Calculated properties

Ti8Co7Ir (I4/mmm), at 8 GPa by DFT-r2SCAN → relative change in volume ΔV/V0 -4.186 %
Cs4Ca4AsPSb2 (C2) by DFT-HSE06 (remark: doubtful: it includes the strain energy of another functional's geometry) → energy relative to the I4mm ordering -9.560 meV atom⁻¹
Ti2FeIr2CuGa2 (P-4m2, No. 115), -1% (001) biaxial strain by DFT-PBEsol → near-Fermi-level density of states (DOS, window half-width ≈ 0.2 eV) 0.529 states/eV per atom, electron spin polarization in an energy window around EF 23.22 %, largest atomic spin magnetic moment 0.809 Bohr magnetons, E_strained − E_unstrained 2.049 meV atom⁻¹, average in-plane stress (tensile positive) -1.588 GPa
Ta2GaCl6 (C2/m, No. 12), -1.5% biaxial strain parallel to (001), zero out-of-plane strain by r2SCAN+rVV10 → mean distance to the closest neighbouring atom 2.551 Å, shortest bond length from Cl to its first coordination sphere 2.486 Å, d_max from Cl to its first coordination shell 2.540 Å
Ba2Sr2Zn (I4/mmm), +1.5% uniaxial strain along [100] by DFT-r2SCAN → lattice constant c 27.59 Å, volumetric mass density 3.485 g/cm3, mean distance to the closest neighbouring atom 3.796 Å, shortest bond length from Zn to its first coordination sphere 3.535 Å, d_max from Zn to its first coordination shell 3.535 Å, mean strain normal to the load axis -0.411 %
B5N3As2 (Cm, No. 8), +2% (001) biaxial strain by DFT-r2SCAN → cell volume per atom 9 Å3/atom
LuScTa2O8 (P2), +1.5% biaxial strain in the (100) plane by DFT-PBEsol → reciprocal of the direction-averaged inverse hole effective mass 2.032 m_e, E_strained − E_unstrained 2.861 meV atom⁻¹, average in-plane stress (tensile positive) 2.790 GPa
thortveitite-type In2Si2O7, ε_[001] = +2%, uniaxial by DFT-PBEsol (remark: without LO-TO splitting) → highest-frequency Γ mode without LO–TO splitting 1123 cm-1 [observed: unstrained In2Si2O7 (C2/m): highest zone-centre phonon = 1175 cm⁻¹ (infrared spectroscopy)]
CsMg2Sn2As3 (Pmmm, No. 47) by DFT-PBEsol → near-Fermi-level density of states (DOS, window half-width ≈ 0.2 eV) 0.179 states/eV per atom
SiS3 (P21/m, No. 11), pressurized to 1.5 GPa by DFT-r2SCAN → near-Fermi-level density of states (DOS, window half-width ≈ 0.2 eV) 0.229 states/eV per atom
CrB (Cmcm, No. 63) by PET-OMat-S (machine-learned potential) → cell volume per atom 8 Å3/atom [observed: volume = 8.55 Å³/atom (diffraction)]
ScPt2Zn (P4/mmm, No. 123) by DFT (LDA) → cell volume per atom 15 Å3/atom
Ti2W7 (P-3m1), +2.4% uniaxial strain along [1-100] by DFT-r2SCAN → lattice parameter along the a axis 4.554 Å, lattice constant c 8.155 Å, volumetric mass density 15.97 g/cm3, mean distance to the closest neighbouring atom 2.684 Å, shortest bond length from Ti to its first coordination sphere 2.717 Å, d_max from Ti to its first coordination shell 3.194 Å
Mg2AgAuS4 (Cmmm) by AM05 (remark: doubtful: the gap is so narrow that the bands may be crossed or inverted) → theoretical Eg (direct) 0.593 eV
Nb5Ir7 (Pmm2) by DFT-r2SCAN → cell volume per atom 16 Å3/atom
AsP (C2/m, No. 12) by DFT-PBEsol → cell volume per atom 18 Å3/atom